Within HSEsol, Cu2HgSnS4 in #31 is found to have a computed smallest direct gap of 0.566 eV. As measured, Cu2HgSnS4 (I-42m) has an optical gap of 0.9 eV (at an unstated temperature).
Within GLLB-SC, GeHf2N4 in #11 is found to have a computed smallest direct gap of 2.970 eV.
Within HSE, Mg4HfTiO8 in #17 (+2.4% equibiaxial strain in (001), other strain components zero) is found to have a computed smallest direct gap of 5.301 eV.
Within GGA-PBE, Zn5HgS3Te3 in #156 (remark: doubtful: the gap is so narrow that the bands may be crossed or inverted) is found to have a computed smallest direct gap of 0.087 eV.
PbSnO2 in #99 was studied in HSE06@PBE, where its computed smallest direct gap equals 2.494 eV.
Cs3PtF5 in #127 was studied in HSE06@PBE, where its computed smallest direct gap equals 4.926 eV.
Al6N5P in Cm was studied in LAK, where its computed smallest direct gap equals 1.659 eV.
Within PBE+D3(BJ), Cd2Ti2P3Cl3 in #12 (under 3 GPa) is found to have a computed smallest direct gap of 0.584 eV.
KYSn2O6 in P4/mmm was studied in HSE06@PBE, where its computed smallest direct gap equals 4.075 eV.
Within SCAN, In2Al5Sb7 in #119 is found to have a computed smallest direct gap of 1.077 eV.
A 2D sheet of MoSSe was studied in r2SCAN+rVV10, where its computed smallest direct gap equals 1.813 eV.
Within r2SCAN+D3(BJ), ordered AlP0.75As0.25 in #160 is found to have a computed smallest direct gap of 2.622 eV.
cubic lanthanum oxyfluoride in #216 was studied in GW (G0W0 from PBE), where its computed smallest direct gap equals 7.255 eV.
Within GGA-PBEsol, In3Al2As4Sb in Cm is found to have a computed smallest direct gap of 0.250 eV.
Within HSE06@PBE, LiNbO3 in Cc (at 12 GPa) is found to have a computed smallest direct gap of 5.704 eV. As measured, LiNbO3 (R3c) at ambient pressure has a smallest direct gap of 4.12 eV (optical absorption).
Within LAK, magnesium selenate in #63 (lattice fixed to that of MgCrO4) is found to have a computed smallest direct gap of 3.943 eV.
Li3SrAlTe4 in #215 (+1% equibiaxial strain in (001)) was studied in GGA-PBE, where its computed smallest direct gap equals 1.370 eV.
AgCuHgI4 in P222 was studied in HSEsol, where its computed smallest direct gap equals 1.576 eV.
Within GW (G0W0 from PBE), Al2PSb in R3m (-0.5% biaxial strain in the (0001) plane) is found to have a computed smallest direct gap of 1.166 eV.
Within GGA-PBEsol, InAlN2 in P3m1 is found to have a computed smallest direct gap of 0.934 eV. When Al0.5In0.5N (alloy, wurtzite, P63mc) is measured, the optical gap is 2.56 eV (film, sputtered on sapphire, degenerate n-type 10^20-10^21 cm-3, Burstein-Moss shifted).
LaTa3O9 in #12 was studied in PBE0@PBE, where its computed smallest direct gap equals 5.028 eV.
Al5InGa2Sb2As6 in #6 ([010] axis strained uniaxially by -1%) was studied in GGA-PBE, where its computed smallest direct gap equals 0.593 eV.
AlB5N6 in #189 (under 1 GPa) was studied in r2SCAN+D4, where its computed smallest direct gap equals 4.466 eV.
Within DFT-LDA, ordered Ge0.5Si0.5C in #115 is found to have a computed smallest direct gap of 1.863 eV.
Within r²SCAN, Ba2CaTi3O9 in #164 (lattice fixed to that of Ba2SrTi3O9) is found to have a computed smallest direct gap of 2.384 eV.
ordered Cd0.5Hg0.5Te in #156 (under 2 GPa) was studied in GGA-PBEsol (remark: doubtful: the gap is so narrow that the bands may be crossed or inverted), where its computed smallest direct gap equals 0.022 eV.
ordered Sn0.25Si0.75C in #156 (-3% equibiaxial strain in (0001)) was studied in PBE+D3(BJ), where its computed smallest direct gap equals 2.272 eV.
wurtzite boron phosphide (under 5 GPa) was studied in WC, where its computed smallest direct gap equals 2.742 eV. Measurements on BP (F-43m) find a smallest direct gap of 4.25 eV (film, photo- and electroreflectance).
Within r²SCAN, InGaS3 in C2/m (+1% biaxial strain in the (001) plane) is found to have a computed smallest direct gap of 1.220 eV. As measured, unstrained InGaS3 (P61) has a band gap of 2.73 eV (imaging spectroscopic ellipsometry).
Within r2SCAN+D4, wurtzite silicon carbide is found to have a computed smallest direct gap of 4.485 eV. Measurements on SiC (cubic, F-43m) find a smallest direct gap of 6.0 eV (300 K).
Ag3YBr6 in #225 (lattice fixed to that of Na3YBr6) was studied in HSE06@PBE, where its computed smallest direct gap equals 2.107 eV.
Ga2TeSe in P3m1 (-2.4% biaxial strain in the (0001) plane) was studied in HSE06@PBE, where its computed smallest direct gap equals 1.222 eV. Experiment gives GaTe0.5Se0.5 (alloy, monoclinic, C2/m) a band gap of 1.8 eV (nanostructure, photoluminescence).